Computed values

formula & space group & system & theory & remark & result & expt. \\
\hline
Ce$_2$Mn$_3$FeGe$_4$ & C222, No. 21 & - & DFT-PBEsol & - & net magnetization 0.69 Bohr magnetons per atom & - \\
MgLaAgSi$_2$ & I$\bar{4}$m2, No. 119 & (100) surface plane, 4.2 Å thin film & TM & - & electronic DOS in a window of about ±0.2 eV centered on the Fermi energy 0.482 states/eV per atom & - \\
Sr & Im$\bar{3}$m, No. 229 & (111) surface plane, 13.5 Å thin film & DFT-PBEsol & - & work function 2.50 eV & Sr (Fm-3m): work function 2.74 eV (mean of literature values, surface cleanliness less certain) \\
BiTe$_2$Br$_4$ & P$\bar{1}$, No. 2 & 2D sheet, thickness 1 layer & r2SCAN+rVV10 & - & formation energy per atom -0.60 eV atom⁻¹ & - \\
β-InSe & - & Al$_{In}$, site fraction 1/16 & HSE06+D3(BJ) & - & ΔE$_{sub}$ -0.35 eV & - \\
rhombohedral LaAlO3 & R-3c & Ni substituting for Al, 25% Ni & sX-LDA & - & calculated max. energy gap near E$_F$ 3.991 eV; net spin magnetisation per cell 1 Bohr magnetons; highest spin magnetic moment among all atomic sites 1.630 Bohr magnetons & undoped LaAlO3 (rhombohedral perovskite, R-3c): band gap 5.5 eV (single crystal, 300 K, VUV optical absorption) \\
LaPrAg2O5 & Cm & - & SevenNet-0 (machine-learned potential) & doubtful: the cell and its end members may not have kept one structure & alloy formation enthalpy from the C2/m parent compounds La$_2$Ag$_2$O$_5$ and Pr$_2$Ag$_2$O$_5$ 0.323 meV atom⁻¹ & - \\
Zr5Ga4 & P63/mcm & Ta substituting for Zr (14-fold site), 1 in 20 & r2SCAN+SOC & - & ΔE$_{sub}$ 0.54 eV & - \\
SrCoZnP & P4/nmm, No. 129 & (101) surface plane, 3.5 Å thin film & DFT-r2SCAN & doubtful & specific surface energy 0.96 J/m² & - \\
Zr$_3$C$_2$N & - & film, in (10$\bar{1}$0) orientation,, parent-cubic {211} orientation, with a thickness of about 8 Å & DFT-PBEsol & - & electronic DOS in a window of about ±0.2 eV centered on the Fermi energy 0.612 states/eV per atom & - \\
ScCr$_2$Ga$_4$ & I4/mmm, No. 139 & (101) surface plane, 3.9 Å thin film & DFT-r2SCAN & doubtful: the cell's symmetry or starting geometry may have kept it from a lower structure & specific surface energy 1.32 J/m² & - \\
La$_2$Ni$_4$GeP$_3$ & P$\bar{4}$m2, No. 115 & Sb$_{Ge}$, site fraction 1/4 & MS1 & - & ΔE$_{sub}$ 0.87 eV & - \\
MgCu2 & P63/mmc & - & MS-PBEl & doubtful: it includes the strain energy of another functional's geometry & formation energy per atom -0.15 eV atom⁻¹ & MgCu2 (cubic, Fd-3m): formation enthalpy -35.1 kJ/mol (298 K) \\
As$_4$SO$_3$ & P1, No. 1 & - & r2SCAN+D3(BJ) & doubtful: the cell and its end members may not have kept one structure & alloy formation enthalpy from the C2/m parent compounds AsS and AsO 33.02 meV atom⁻¹ & - \\
RbTlLiMnH$_6$ & P3m1, No. 156 & - & rev-vdW-DF2 & - & V/N 13.6 Å^3/atom & - \\
Sc$_2$Fe$_3$Al & P6$_3$/mmc, No. 194 & (10$\bar{1}$0) surface plane, 12.9 Å thin film & DFT-PBEsol & - & specific surface energy 2.16 J/m² & - \\
Co$_3$NiCu$_3$ & Imm2, No. 44 & (010) surface plane, 8.7 Å thin film & EAM (force field) & - & specific surface energy 1.82 J/m² & - \\
Li2PbGeCl6 & R3 & - & vdW-DF3-opt2 & - & directionally averaged hole effective mass (harmonic mean) 4.275 m0 & - \\
KAu3Sn3 & Pmmn & (001) surface, 9.3 Å film & DFT-PBEsol & - & work function 4.36 eV & - \\
Nb$_3$CN$_2$ & P$\bar{6}$m2, No. 187 & V$_{Nb}$ (q = 0) (site 3 of 3), vs. pure elements, 48 atoms/cell & DFT-r2SCAN & - & E$_{form}$ 4.10 eV & - \\
Ca$_2$GeP$_2$ & Cmc2$_1$, No. 36 & (100) surface plane, 3.8 Å thin film & r2SCAN+D3(BJ) & - & conduction band minimum below the vacuum level 1.67 eV & - \\
Fe$_3$Ir$_8$ & C2/m, No. 12 & - & PBEsol+SOC & - & electronic DOS in a window of about ±0.4 eV centered on the Fermi energy 1.080 states/eV per atom; highest spin magnetic moment among all atomic sites 2.280 Bohr magnetons; maximum absolute local orbital moment 0.101 Bohr magnetons & - \\
HfTi$_3$Pd$_4$In$_2$Sb$_2$ & C2, No. 5 & - & DFT-PBEsol & doubtful & CBM effective mass 1.04 m0 & - \\
KSmPdO3 & C2/m & (100) surface, 6.3 Å film & PBEsol+U+D3(BJ)-ATM & - & calculated bandgap energy 0.56 eV & - \\